Computed values

According to DFT (r2SCAN), scheelite-type LaAsO<sub>4</sub>(101) surface has a surface energy γ of 1.00 J/m2.

At the the study of doping limits (r2SCAN+rVV10, against HSE06's band edges) level, RbZnP (P6<sub>3</sub>/mmc) shows a p-type doping limit above the VBM of -0.87 eV and a depth of the n-type pinning level below the bottom of the conduction band of -0.67 eV.

At the DFT (r2SCAN) level, Mg<sub>3</sub>ZnInGa<sub>7</sub>Te<sub>16</sub> (P-4) shows a magnetic moment per atom of 0.00 μB/atom.

According to DFT (r2SCAN), Zr<sub>5</sub>Pt<sub>2</sub>In<sub>4</sub>(111) surface (Pnma) has a surface energy γ of 1.53 J/m2.

At the DFT (r2SCAN) level, SbAsO4 (Pnma) shows a magnetic moment per atom of 0.00 μB/atom.

At the DFT (r2SCAN) level, TiMnFe<sub>4</sub>Si<sub>2</sub> (R-3m) shows a mean atomic volume of 11.0 Å³/atom.

According to r2SCAN+rVV10, In<sub>4</sub>Se<sub>3</sub> (R-3m) has a mean atomic volume of 25.8 Å³/atom.

At the DFT (r2SCAN) level, Ta<sub>5</sub>Nb<sub>3</sub>O<sub>20</sub> (C2/m) shows a calculated smallest direct band-gap energy E<sub>g</sub>,dir of 2.57 eV.

According to r2SCAN+rVV10, Pb2Ti3O8 (C2/m) has a shear elastic modulus of 41 GPa and a Young's modulus of 107 GPa.

At the DFT (r2SCAN) level, Pd<sub>3</sub>Se<sub>8</sub>(3-1-21) surface (R-3) shows a surface energy γ of 0.38 J/m2.

According to DFT (r2SCAN), Cs<sub>18</sub>Ti<sub>4</sub>O<sub>17</sub> (P-1) has a crystal density of 4.67 g/cm3 and a cohesion energy of 4.15 eV atom⁻¹.

At the DFT (r2SCAN) level, the (100) surface of MnSi2 (Cmce) shows a workfunction of 4.01 eV.

According to DFT (r2SCAN), Sn<sub>4</sub>B<sub>2</sub>O<sub>11</sub> (Pnc2) has a magnetic moment per atom of 0.00 μB/atom.

At the r2SCAN+rVV10 level, PdS<sub>2</sub> (Fd-3m) shows a heat of formation of -0.23 eV atom⁻¹. In the lab, PdS2 (Pbca) shows a formation enthalpy of -81.2 kJ/mol (298 K).

According to r2SCAN+rVV10, NaCuAl<sub>2</sub>Te<sub>4</sub> (I-4) has a crystal density of 4.48 g/cm3, a formation energy with respect to competing phases of 61 meV atom⁻¹ and a cohesion energy of 3.39 eV atom⁻¹.

At the r2SCAN+rVV10 level, Al<sub>3</sub>AsP<sub>2</sub> (Cc) shows a heat of formation of -0.68 eV atom⁻¹.

According to DFT (r2SCAN), TiAg<sub>2</sub>Au (P4/nmm) has a magnetic moment per atom of 0.00 μB/atom.

According to r2SCAN+rVV10, Ba<sub>2</sub>RuN<sub>4</sub> (Pnma) has a mean atomic volume of 17.7 Å³/atom.

According to DFT (r2SCAN), Y<sub>3</sub>Ag<sub>2</sub>Al<sub>7</sub>(11-26) surface (R-3m) has a surface energy γ of 1.35 J/m2.

According to DFT (r2SCAN), a neutral N vacancy in CaBe2N2 (P4/mbm) has a change in net magnetic moment per vacancy of 0.00 Bohr magnetons.

According to RPBE, Ti<sub>6</sub>TaPd<sub>9</sub>(001) surface (P4/mmm) has a RPBE ΔE<sub>ads</sub>(*H) of -0.16 eV.

At the DFT (r2SCAN) level, SrLaGaO<sub>4</sub> (Cmcm) shows a magnetic moment per atom of 0.00 μB/atom.

According to DFT-PBEsol, orthorhombic LaScO<sub>3</sub> has a calculated bandgap energy of 3.93 eV. Measurements on it find a band gap of 6.0 eV (onset of optical conductivity).

According to DFT (r2SCAN), MgTi<sub>6</sub>Ru<sub>7</sub> (R-3) has a mean atomic volume of 14.4 Å³/atom.

According to DFT (r2SCAN), CsNa<sub>5</sub>Lu<sub>10</sub>O<sub>18</sub> (C2/m) has a magnetic moment per atom of 0.00 μB/atom.

According to hybrid DFT (HSE06), Rh3InSnS2 (R-3m) (no spin) has a calculated bandgap energy of 0.52 eV.

According to r2SCAN+rVV10, CsTi<sub>11</sub>Bi<sub>3</sub> (P-3m1) has a crystal density of 6.42 g/cm3, a formation energy with respect to competing phases of 26 meV atom⁻¹, a cohesion energy of 4.34 eV atom⁻¹ and a density of states at the Fermi energy of 0.55 per eV per atom.

At the DFT (r2SCAN) level, CaLa<sub>2</sub>O<sub>2</sub> (I4/mmm) shows a magnetic moment per atom of 0.23 μB/atom.

At the DFT (r2SCAN) level, Ta<sub>2</sub>IrAl<sub>3</sub> (P6<sub>3</sub>/mmc) shows a root-mean-square Fermi speed ⟨v_F²⟩^(1/2) of 3.46 10⁵ m/s, a ħω_p,a of 2.86 eV, a plasma frequency for light polarized along b of 2.86 eV and a c-axis plasma frequency of 3.96 eV.

According to DD-r2SCANH with spin-orbit coupling, Ag<sub>3</sub>PO<sub>4</sub> (P-43n) has a calculated bandgap energy of 2.73 eV.

At the r2SCAN+rVV10 level, Ga2HfS4 (P3m1) shows a heat of formation of -1.21 eV atom⁻¹.

According to DFT (r2SCAN), interstitial He in Ni8IrAl8Si2 (R3m) has a binding energy for single-He insertion of -1.51 eV, a relaxation volume Ω<sub>rel</sub> of an interstitial helium atom of 4.3 Å^3 and a difference in total cell magnetic moment (with minus without one interstitial He atom) of 0.00 Bohr magnetons.